DFT results

YSc2N3 (space group C2/m, no. 12), neutral lithium interstitial, 24-atom supercell
functional: DFT-PBE
largest atomic shift in the host crystal: 0.206 Å

CaGa2 (space group P63/mmc), (11-20) surface, 4.5 Å film
functional: DFT-PBE
average nearest-neighbor distance ⟨d_NN⟩: 2.738 Å
geometric slab thickness excluding atomic radii: 2.554 Å
shortest interatomic contact: 2.582 Å

RbAu (rubidium auride) (space group Pm-3m, no. 221)
functional: vdW-DF-C09
mean atomic volume: 31 Å³ per atom
measured: volume = 34.41 Å³/atom (293 K, diffraction)

ordered Cd0.75Zn0.25S (space group P-43m, no. 215), neutral missing zinc atom, 32-atom host supercell, chemical potentials taken from the elemental phases
functional: PBE+D3(BJ)
remark: doubtful: it includes the strain energy of another functional's geometry
ΔE_f: 4.3 eV